Computed values

AlBi2O6Sc (P4/mmm, #123), under 8 GPa by DFT-PBEsol => calculated band gap 0.96 eV
ordered Sn0.75Si0.25O2 (R-3, #148), +2% strain applied along the [11-20] axis by DFT (r2SCAN) => calculated band gap 1.90 eV
zinc blende SZn (F-43m, #216) by GW (G0W0@PBE) => calculated band gap 3.36 eV; vs measured: band gap = 3.85 eV (zincblende, 19 K, measured value quoted from literature)
AgCoFePb (F-43m, #216) by DFT-PBEsol => calculated band gap 0.00 eV
In3AlO6 (R3), +1.6% biaxial strain in the (0001) plane, other dimensions held by HSE06@PBE => calculated band gap 3.27 eV
trigonal LiNbO3, under uniaxial strain of +1% in the [1-100] direction, other dimensions fixed by HSE06@PBE => calculated band gap 5.44 eV; vs measured: unstrained LiNbO3 (R3c): optical gap = 3.8 eV (single crystal, approximate, absorption edge at 330 nm)
GaP (R-3m, #166), ε_biax = -1% in the (11-20) plane by hybrid DFT (HSE06) => calculated band gap 1.44 eV; vs measured: unstrained GaP (phase not stated): band gap = 2.2 eV (indirect, at 0 or 4 K)
BiCs2I6Na (P4/mmm, #123), P4/mmm site ordering, fraction of unlike pairs = 33% by hybrid DFT (HSE06) => calculated band gap 0.75 eV
CoPdGeSi (Pmm2), on the lattice of CoNiGeSi by MS2 => calculated band gap 0.00 eV
Pd6AlBBi (P-6), -3.6% uniaxial strain along [0001], other dimensions held by revTPSS => calculated band gap 0.00 eV
NaTaN2 (R-3m), +3% biaxial strain in the (0001) plane by HSE06@PBE => calculated band gap 2.53 eV
CrMoO4 (Cmm2, #35), under uniaxial strain of +2% in the [100] direction, other dimensions fixed by DFT-PBE => calculated band gap 0.00 eV
S4VW (Cmmm, #65) by hybrid DFT (HSE06) => calculated band gap 0.00 eV
HfNbO6Sr2 (P4/mmm, #123), +1.5% strain applied along the [001] axis by DFT-PBE => calculated band gap 0.00 eV
O6Pb2SnZr (Amm2, #38) by MS2 => calculated band gap 2.63 eV
SnSi7 (P-43m), +1% biaxial strain in the (001) plane by GW (G0W0@PBE) => calculated band gap 0.56 eV
BiClTe, nanosheet by hybrid DFT (HSE06) => calculated band gap 2.62 eV
ZnTe (P6222) by GW (G0W0@PBE) => calculated band gap 0.85 eV; vs measured: ZnTe (cubic, F-43m): band gap = 2.25 eV (300 K)
B2 AlRu by LDA+SOC => calculated band gap 0.00 eV; vs measured: band gap = 0 eV (metallic, no gap)
ordered AlP0.25As0.75 (Pc, #7), using the Ga4PAs3 cell parameters by PBE0 => calculated band gap 2.79 eV
perovskite F3KZn by HSEsol => calculated band gap 6.09 eV
Al2N4ZnZr (Pm, #6), under 6 GPa by DFT-PBEsol => calculated band gap 2.53 eV
Mn2SbAs (P-6m2) by DFT-PBE => calculated band gap 0.00 eV
FeSi (P213, #198), using the OsSi cell parameters by DFT-PBEsol => calculated band gap 0.00 eV; vs measured: unstrained FeSi (B20 (ε), P213): band gap = 0.05 eV
Co2IrTa (P4/mmm, #123), applied [110]–[001] shear of +1.12% by DFT (r2SCAN) => calculated band gap 0.00 eV
ordered PbZr0.5Ti0.5O3 (Amm2, #38) by DFT-PBE => calculated band gap 2.25 eV
ordered Zr0.75Ti0.25O2 (I-42m, #121), ε_biax = +1% in the (001) plane by DFT-PBE => calculated band gap 3.36 eV
BN (Fmm2, #42), under uniaxial strain of -3% in the [001] direction, other dimensions fixed by DFT (LDA) => calculated band gap 3.50 eV; vs measured: unstrained BN (hexagonal, P63/mmc): band gap = 5.9 eV
wurtzite CdTe, ε_biax = -0.8% in the (0001) plane by DFT-PBE => calculated band gap 0.82 eV; vs measured: CdTe (P63mc): band gap = 1.47 eV (film, UV-Vis absorption)
ordered GeHf0.5Ti0.5O3 (Amm2, #38) by LDA+U => calculated band gap 2.46 eV
Cs2F2H2Mg (I4/mmm, #139), -3% strain applied along the [001] axis by DFT (LDA) => calculated band gap 3.66 eV
ordered Mg0.5Cd0.5Ga0.5Al1.5O4 (R3m, #160) by DFT-PBEsol => calculated band gap 3.12 eV